When Mg2Zr2Rh3 (R-3m) is calculated with DFT-r2SCAN, the unscreened Drude plasma energy is 4.07 eV, the minimum unscreened plasma energy over polarizations is 3.21 eV, the lowest plasmon frequency is 13.23 eV, the solar absorptance αs (opaque) is 44 %, the T_lum (film thickness 10 nm) is 28 % and the energy width ΔE of the hyperbolic window is 0.00 eV.

We ran r²SCAN+rVV10 on TlHoSe2 (R-3m) and found that its EFG Vzz (Tl) is -6.48 ×10²¹ V/m², its asymmetry parameter of the electric field gradient at Tl is 0.00, its EFG Vzz (Se) is 2.65 ×10²¹ V/m² and its asymmetry parameter of the electric field gradient at Se is 0.00.

When C12H8Cl2N2Pb (C2/c) is calculated with r²SCAN+rVV10 shifted to the HSE06 gap, the n∞ is 1.93, the high-frequency relative permittivity is 3.73, the refractive index n (λ = 589 nm) is 2.02, the Δn (long-wavelength limit) is 0.457, the birefringence at 589 nm is 0.547 and the reciprocal dispersive power is 14.

When C2H7ClN4O4S (P-1) is calculated with r²SCAN+rVV10, the average volume per atom is 10.2 Å3/atom. As measured, it has a volume of 11.04 Å³/atom (295 K, diffraction).

We ran r²SCAN+rVV10 on LaGeSb (Cmcm) and found that its computed fundamental gap including spin–orbit effects is 0.00 eV.

We ran DFT-r2SCAN on La2IrPt (P-3m1) and found that its worst-axis ρ0λ is 20.7 ×10⁻¹⁶ Ω m².

We ran DFT-r2SCAN on Zr2Cu3 (P4/nmm) and found that its shear modulus of elasticity is 49.0 GPa, its elastic modulus is 131 GPa, its Poisson's ratio (μ) is 0.33, its theoretical density is 7.69 g/cm³, its bulk modulus is 129 GPa and its universal anisotropy index (5G_V/GR + KV/KR − 6) is 0.59. As measured, Zr2Cu3 (amorphous) has a Young's modulus of 74.5 GPa (293 K).

We ran DFT-r2SCAN on Mg2SnSiN4 (I-42m) and found that its nitrogen 2p occupation number per atom is 4.6 and its N 2p-band center vs. VBM (occupied states) is -2.56 eV.